Simulation summary

formula & symmetry & case & method & volume [Å³ per atom] & lab value \\
\hline
RaSe2 & C2/c & - & AM05 & 35.1 & - \\
RuSn2 & I4/mcm, no. 140 & - & HSE & 19.3 & volume 19.37 Å³/atom (diffraction) \\
Lu2Pt2Al & Immm, no. 71 & - & SevenNet-l3i5 (machine-learned potential) & 20.2 & - \\
Sr5CaAg4Zn2 & C2/m, no. 12 & at 2 GPa & HSE & 28.2 & - \\
HfTaNb4N6 & P-6m2, no. 187 & - & HSE & 10.6 & - \\
Ti2Zr2BiSb & Cmcm, no. 63 & - & HSEsol & 20.7 & - \\
MgAgAs & P4/nmm, no. 129 & - & r²SCAN & 19.0 & MgAgAs (F-43m): volume 20.25 Å³/atom (diffraction) \\
InGe2 & C2/m & - & vdW-DF-cx & 21.4 & - \\